Simulation summary

## Ta2Mo in C2/m, W incorporated on the Mo sublattice (WMo), 1 in every 12 substituted
DFT-r2SCAN results
electronic density of states near the Fermi level (within about 0.4 eV): 0.826 states/eV per atom

## WRu2Zn in P4/mmm, (110) slab, d_slab = 4.3 Å
MACE-MPA-0 (machine-learned potential) results
specific surface energy: 2.17 J m⁻²

## Sc4GeS2 in P2_1/m, neutral Ge vacancy (VGe), 28-atom supercell
HSEsol results
electronic density of states near the Fermi level (within about 0.4 eV): 0.483 states/eV per atom

## Cu3Au-type Pt3In, As incorporated on the In sublattice (AsIn), 25% As substitution
HSEsol results
electronic density of states near the Fermi level (within about 0.4 eV): 0.434 states/eV per atom

## hafnium(IV) selenide in R-3m
DFT (LDA) results
remark: doubtful: the gap is so narrow that the bands may be crossed or inverted
theoretical lowest direct bandgap: 1.304 eV
experiment: HfSe2 (1T, P-3m1): smallest direct gap 2.02 eV (reflectivity)

## LiPVO4F in P-1
TASK results
remark: doubtful
theoretical widest DOS gap near the Fermi level EF: 2.084 eV

## La2Sb in P4/nmm
DFT-r2SCAN results
electronic density of states near the Fermi level (within about 0.2 eV): 1.026 states/eV per atom

## Ga3BNAs3 in P1, neutral H in an interstitial position (H_i), 32-atom supercell
DFT (LDA) results
electronic density of states near the Fermi level (within about 0.4 eV): 0.117 states/eV per atom

## CsK2Br3 in Immm, (010) slab, d_slab = 3.4 Å
DFT-HSE06 results
theoretical lowest direct bandgap: 5.219 eV

## RbKTeF6 in P3
DFT-HSE06 results
theoretical widest DOS gap near the Fermi level EF: 6.241 eV
theoretical energy gap between occupied and unoccupied states: 6.241 eV

## FrNiBr3 in P6_3/mmc, neutral antisite Br on the Ni sublattice (BrNi), pure-element reservoirs, 30-atom supercell
r2SCAN+rVV10 results
remark: doubtful: it includes the strain energy of another functional's geometry
energy of formation: 3.86 eV

## ilmenite cadmium metastannate in R-3, Ta incorporated on the Cd sublattice (TaCd), 1 in every 8 substituted
DFT-HSE06 results
theoretical widest DOS gap near the Fermi level EF: 1.486 eV
theoretical energy gap between occupied and unoccupied states: 0.000 eV
experiment: undoped CdSnO3 (ilmenite, R-3): band gap 3.07 eV